Computed values

PdNiGeSi (Pmm2), (110) surface, 4.6 Å film by PET-OMat-S (machine-learned potential) -> specific surface energy 0.68 J m-2
cesium palladium selenide Cs2Pd3Se4 (No. 69) by MACE-MPA-0 (machine-learned potential) -> ΔHf -0.76 eV per atom
Nb4Ta4C5P3 (No. 8) by PET-OMat-S (machine-learned potential) -> ΔHf -0.30 eV per atom
Si2As2O (No. 36) by PBE+D3 (remark: doubtful: it includes the strain energy of another functional's geometry) -> ΔHf -0.66 eV per atom
vanadium diselenide (No. 164), 2D form, number of layers: 4 by vdW-DF-cx -> work function Φ 5.15 eV [measured: VSe2 (P-3m1): work function = 5 eV (film, 1 layer, 300 K, synchrotron photoemission)]
ZrVC2 (P4/mmm), under +1.5% of biaxial strain in the (001) plane by PBEsol -> lattice constant a 3.191 Å, c 4.352 Å
SrLiSn (P63/mmc), In substituting for Sn, 8.33% In by PBEsol -> density of electronic states g(E) within roughly 0.4 eV on either side of the Fermi level 0.251 states/eV per atom
TaNbAsP (Imm2), (010) surface, 3.4 Å film by PBE -> E_vac − E_VBM 4.85 eV
indium aluminum gallium phosphide InAlGa2P4 (No. 8) by GW (G₀W₀@PBE) -> computed band gap Eg 1.98 eV
3R-tungsten disulfide (No. 160), 2D form, number of layers: 2 by r²SCAN -> computed band gap Eg 1.50 eV [measured: WS2 (R3m): optical gap = 1.95 eV (film, 1 layer, 295 K, micro-photoluminescence peak)]
ZnMgSi2O6 (No. 146) by PBE -> me* 0.36 m_e
VMgPO6 (No. 8) by BLYP+U -> cell volume per atom 13.0 Å³ per atom
ordered In0.25Ga0.75Sb (No. 25) by r²SCAN -> cell volume per atom 30.4 Å³ per atom
Mg6AlSn (P-6m2) by revPBE+D3(BJ) -> ΔHf -0.08 eV per atom
rhombohedral Sb2Te3 (R-3m), sheet, 1 layer by PBE+D3(BJ) -> computed band gap Eg 0.75 eV [measured: bulk Sb2Te3 (tetradymite, R-3m): band gap = 0.3 eV (298 K)]
cadmium mercury telluride CdHg2Te3 (No. 156), Bi substituting for Te (next to 1 Cd and 3 Hg), substituted fraction x = 1/12 by PBE0 -> computed electronic gap between occupied and empty levels 0.000 eV
ordered W0.75Mo0.25Se2 (No. 187), neutral W monovacancy (site 1 of 2), 36-atom supercell, elemental reference states by PBE+D3(BJ) -> defect formation enthalpy ΔHf 4.89 eV
MoPI (No. 186), 2D form, number of layers: 2 by rev-vdW-DF2 -> cleaving energy 1.01 J m-2
WGeSi (No. 107) by PBE -> density of electronic states g(E) within roughly 0.2 eV on either side of the Fermi level 0.177 states/eV per atom, average electron speed at the Fermi level 4.777 10⁵ m/s, polycrystalline shear modulus in the Voigt-Reuss-Hill approximation 155.6 GPa, Hill Young's modulus EH 369.1 GPa, C11 359.2 GPa, C12 125.2 GPa
cadmium mercury zinc sulfide CdHg2ZnS4 (No. 8), (010)-oriented surface, 6.2-Å-thick slab by PBE+D4 (remark: doubtful: it includes the strain energy of another functional's geometry) -> specific surface energy 0.47 J m-2
Ti2SiGeO8 (No. 71) by rigid-ion Morse (force field) -> bulk modulus B 258 GPa
TaRe (Cmmm) by PET-OMat-S (machine-learned potential) -> cell volume per atom 16.4 Å³ per atom
CdHgZnS3 (P3m1), Cu substituting for Zn, under +2% of biaxial strain in the (0001) plane (on the ordered crystal's own axes), 1 in 4 by r²SCAN -> M_tot per cell 0.949 μ_B, largest local magnetic moment (spin contribution) 0.373 μ_B
Tl2Cs2Cl3F3 (No. 160), neutral Cl monovacancy, 30-atom simulation cell by PBE -> M_tot per cell 1 μ_B, largest local magnetic moment (spin contribution) 0.149 μ_B